Calculated properties

CdHgZn2Se4 (cadmium mercury zinc selenide) (Cm, No. 8) (uniaxially strained by -1% along [100]) was studied in Stillinger-Weber (force field), where its volume equals 25 Å^3/atom.

Cs2Y2S3Te (P3m1) was studied in SCAN, where its volume equals 31 Å^3/atom.

Measurements on unstrained SiC (51-layer polytype, R3m) find a volume of 10.34 Å³/atom (diffraction). SiC (Imm2, No. 44) (biaxially strained by +0.75% in the (010) plane) was studied in Tersoff (force field) (remark: doubtful: it relaxed to a cell whose proportions differ from the given one's by over 8%), where its volume equals 10 Å^3/atom.

As measured, NaCuSe (P4/nmm) has a volume of 19.11 Å³/atom (diffraction). NaCuSe (sodium copper selenide) (P63/mmc, No. 194) was studied in HSE06, where its volume equals 20 Å^3/atom.

Within r2SCAN, Pt3Cu (I4/mmm) is found to have a volume of 14 Å^3/atom.

When Fe3Ga (Pm-3m) is measured, the volume is 12.45 Å³/atom (diffraction). Within r2SCAN+rVV10, D03 Fe3Ga is found to have a volume of 12 Å^3/atom.

MgGeN2 (I-42d, No. 122) was studied in PBEsol, where its volume equals 12 Å^3/atom.

AgAu5TaNbS8 (P-4m2, No. 115) was studied in r2SCAN-L, where its volume equals 27 Å^3/atom.

BeCuAgSiS4 (I-4) was studied in LDA, where its volume equals 17 Å^3/atom.

Zr2V2CN (P2/m) was studied in r2SCAN+D3(BJ), where its volume equals 13 Å^3/atom.

Within SevenNet-l3i5 (machine-learned potential), LaAlCN2O2 (P3m1) is found to have a volume of 13 Å^3/atom.

Mg3ZnO4 (Imm2) (at 4 GPa) was studied in BEEF-vdW, where its volume equals 11 Å^3/atom.

Within r2SCAN, W2GeP (P4mm, No. 99) is found to have a volume of 15 Å^3/atom.

Experiment gives unstrained InS (Pnnm) a volume of 23.29 Å³/atom (diffraction). Within r2SCAN, InS (indium sulfide) (Pnnm, No. 58) (biaxially strained by +1% in the (100) plane) is found to have a volume of 25 Å^3/atom.

Measurements on Ag2HgI4 (I-4) find a volume of 36.01 Å³/atom (diffraction). Ag2HgI4 (silver mercury iodide) (I-42m, No. 121) was studied in r2SCAN, where its volume equals 39 Å^3/atom.

Within LDA, intermetallic AgAuSn2 (P4/mmm, No. 123) is found to have a volume of 20 Å^3/atom.